Computed values

## CuAlTe$_2$(110) [I-42d] grown on TiO$_2$(101) [P4$_2$/mnm]
r²SCAN+rVV10 results
ideal work of separation (W$_{sep}$): 0.669 J m⁻²
minimum interfacial distance: 1.77 Å
interface dipole: 0.249 eV

## Al(111) [Fm-3m] grown on Ho(0001) [P6$_3$/mmc]
r²SCAN+rVV10 results
ideal work of separation (W$_{sep}$): 2.66 J m⁻²
minimum interfacial distance: 2.88 Å
work function of Al minus that of Ho: 0.783 eV

## Ti6InSb (Amm2)
DFT-r2SCAN results
enthalpy of formation: -0.32 eV per atom

## orthorhombic CaTiO3 (Pnma)
DFT-r2SCAN results
atomic volume: 11.1 Å3/atom
lab value: volume = 11.18 Å³/atom (298 K, diffraction)

## Ti$_2$Se(010) [Pnnm] grown on Mg(0001) [P6$_3$/mmc]
r²SCAN+rVV10 results
ideal work of separation (W$_{sep}$): 1.54 J m⁻²
minimum interfacial distance: 2.56 Å
work function of Ti$_2$Se minus that of Mg: -0.137 eV

## TiO$_2$(101) (anatase structure)–Pt(001) interface
r²SCAN+rVV10 results
remark: this method failed a lab check: a work of adhesion's change between two substrates
separation work: 0.970 J m⁻²
work of adhesion (lesser of the work of separation and twice the metal surface energy): 0.967 J m⁻²
wetting angle: 128 deg

## Si(100) [Fd-3m] grown on CaGa$_2$As$_2$(10-14) [R-3m]
r²SCAN+rVV10 results
ideal work of separation (W$_{sep}$): 1.50 J m⁻²
minimum interfacial distance: 2.33 Å
interface dipole: 1.54 eV

## Pd(111) on YTaO4(−111) (M′-fergusonite structure)
r²SCAN+rVV10 with HSE06 band edges results
φ$_{Bn}$: 2.55 eV

## CaFI on WSi2N4
r²SCAN+rVV10 with HSE06 band edges results
conduction band offset (CaFI relative to WSi$_2$N$_4$): 1.17 eV

## NaTmS$_2$(10-14) [R-3m] grown on Ga$_2$Se$_3$(010) [Cc]
r²SCAN+rVV10 results
ideal work of separation (W$_{sep}$): 0.650 J m⁻²
minimum interfacial distance: 2.35 Å
interface dipole: -1.10 eV

## Ca$_2$Sn(100) [Pnma]/Sb$_2$TeSe$_2$(0001) [R3m] interface
r²SCAN+rVV10 with HSE06 band edges results
valence band offset (Ca$_2$Sn relative to Sb$_2$TeSe$_2$): 0.871 eV
conduction band offset (Ca$_2$Sn relative to Sb$_2$TeSe$_2$): 0.746 eV

## 2D heterostructure BN/SnS$_2$
r²SCAN+rVV10 results
interlayer binding energy: 14.7 meV/Å^2
d$_{interlayer}$: 3.44 Å
interface dipole: -0.137 eV

## AlNi/a-ZrO$_2$ stack
DFT-r2SCAN results
remark: a learned potential made the glass; this method failed a lab check: effective work function on HfO₂
metal gate effective work function: 3.89 eV

## Pb2Y2O7 (Fd-3m)
DFT-r2SCAN results
enthalpy of formation: -2.32 eV per atom

## GaO$_2$H(100) [Pnma] grown on BaSnO$_3$(100) [Pm-3m]
r²SCAN+rVV10 results
ideal work of separation (W$_{sep}$): 0.958 J m⁻²
minimum interfacial distance: 2.00 Å
interface dipole: 0.925 eV

## TaRuSb(110) [F-43m] grown on Gd$_2$Ti$_2$O$_7$(110) [Fd-3m]
r²SCAN+rVV10 results
ideal work of separation (W$_{sep}$): 1.19 J m⁻²
minimum interfacial distance: 1.96 Å
interface dipole: 1.51 eV

## GaAs/In0.5Al0.125Ga0.375As0.5P0.5 on GaAs(001)
HSE06 + spin-orbit coupling results
conduction band offset (In$_{0.5}$Al$_{0.125}$Ga$_{0.375}$As$_{0.5}$P$_{0.5}$ relative to GaAs): -0.0157 eV
valence band offset (GaAs relative to In$_{0.5}$Al$_{0.125}$Ga$_{0.375}$As$_{0.5}$P$_{0.5}$): 0.176 eV
calculated band gap of GaAs: 1.30 eV
calculated band gap of In$_{0.5}$Al$_{0.125}$Ga$_{0.375}$As$_{0.5}$P$_{0.5}$: 1.46 eV

## P42/mnm SnO2(100) on P-3m1 Mg3Sb2(10-11)
r²SCAN+rVV10 results
ideal work of separation (W$_{sep}$): 1.30 J m⁻²
minimum interfacial distance: 1.91 Å
interface dipole: 1.65 eV

## PrHg(110) [Pm-3m]/SrTiO$_3$(110) [Pm-3m] interface
r²SCAN+rVV10 with HSE06 band edges results
remark: this method failed a lab check: a barrier's change between two metals on one substrate; 4f levels left out
φ$_{Bn}$: 0.0597 eV
φ$_{Bp}$: 3.28 eV

## a-Al$_{0.9}$Nb$_{0.1}$O$_{1.6}$–4H-SiC interface
dielectric-dependent PBE0 results
remark: a learned potential made the glass
calculated forbidden gap width of the dielectric: 6.92 eV

## P-3m1 NiTe2(0001) on C2/c Nb2O5(100)
r²SCAN+rVV10 with HSE06 band edges results
remark: this method failed a lab check: a barrier's change between two metals on one substrate
φ$_{Bn}$: 0.274 eV
φ$_{Bp}$: 3.83 eV

## monolayer antimonene in contact with Pb(111)
r²SCAN+rVV10 results
work of adhesion W$_{adh}$ for rigid separation: 0.423 J m⁻²
out-of-plane spacing between the 2D layer and the electrode: 3.21 Å
contact work function: 3.90 eV
vacuum-level shift ΔE$_{vac}$ upon sheet adsorption: 0.215 eV

## F-43m GaP(100) on Fd-3m Ca2Ta2O7(100), fit 2
r²SCAN+rVV10 with HSE06 band edges results
valence band offset (GaP relative to Ca$_2$Ta$_2$O$_7$): 1.19 eV
conduction band offset (GaP relative to Ca$_2$Ta$_2$O$_7$): -0.312 eV

## P63/mmc Ti2GaC(0001) on F-43m BAs(110)
r²SCAN+rVV10 results
minimum interfacial distance: 2.20 Å
interface dipole: -0.0329 eV